First-principles data

compound	symmetry	case	functional	remark	result	experiment
anorpiment (arsenious sulfide)	-	(0 0 1) surface, S-terminated, with As, S, As, S and S beneath, from the bulk band edges	r2SCAN+rVV10	-	electron affinity 3.67 eV	-
Ag3Se2TaTe2 (0 0 1)	Cmm2	terminated by half a layer of Ag, with 2 Te beneath, from the bulk band edges	r2SCAN+rVV10	-	ionization energy 4.50 eV	-
monazite-type bismuth orthophosphate	P2_1/c	substitutional Zr impurity at the Bi site	r2SCAN with HSE06 band edges	further charges may be stable	unpaired electron number in the q = +1 state 0.00; unpaired electron number in the q = 0 state 1	-
BLiO3Sr (1 0 -1)	P2_1/c	LiO-terminated, with O beneath	r²SCAN	-	out-of-plane displacement of outer oxygen atoms (positive away from the slab centre) -0.12 Å; out-of-plane displacement of outer lithium atoms (positive away from the slab centre) -0.21 Å	-
beta-SrCN2	R-3m	Si on N's site	HSE	further charges may be stable	charge-state transition level (3+/1+) referenced to the VBM 1.64 eV; charge-state transition level (3+/1+) under the CBM 2.74 eV; charge-state transition level (1+/0) referenced to the VBM 1.92 eV; charge-state transition level (1+/0) under the CBM 2.46 eV; charge-state transition level (0/1-) referenced to the VBM 2.62 eV; charge-state transition level (0/1-) under the CBM 1.76 eV	-
Sr3WO6	R-3	N on O's site, site 18f at 0.03 0.17 0.9, in the growth that favours it most	r2SCAN with HSE06 band edges	further charges may be stable	defect formation energy ΔH_D,q (q = +3, E_F = E_V) -0.99 eV; defect formation energy ΔH_D,q (q = +2, E_F = E_V) -0.91 eV; defect formation energy ΔH_D,q (q = +1, E_F = E_V) 0.87 eV; defect formation energy ΔH_D,q (q = 0, E_F = E_V) 2.46 eV; defect formation energy ΔH_D,q (q = -1, E_F = E_V) 4.28 eV	-
Ag2PdIrF8	P-1	(110) surface, ending in F over F, F and AgF, from the bulk band edges	r²SCAN	-	ionization energy 6.79 eV	-
BiGdO3 (0 1 0)	Cm	Gd-terminated, with 2 O beneath, from the bulk band edges	HSE	-	ionization energy 4.87 eV	-
Cu2Nb8O21	C2/m	-	r²SCAN	-	average volume per atom 11.0 Å³ per atom	volume 10.94 Å³/atom (223 K, diffraction)
B2CsNbO6 (1 1 0)	Pmn2_1	terminated by half a layer of O, with B, half a layer of O and O beneath	r²SCAN	-	occupied surface-state energy relative to the VBM 0.74 eV; mean tensile surface stress (τ_11 + τ_22)/2 -0.1 N/m	-
A-type lanthanum sesquioxide	-	pair made of a substitutional Hf impurity at the La site and a substitutional Hf impurity at the La site	r²SCAN	-	binding energy for Hf_La[1+] + Hf_La[1+] ⇌ (Hf_La-Hf_La)[2+] (energy cost of separating the pair) 0.29 eV	-
orthorhombic lanthanum indium oxide	-	H interstitial	HSE	-	charge-state transition level (1+/1-) referenced to the VBM 3.92 eV; charge-state transition level (1+/1-) under the CBM 0.39 eV	-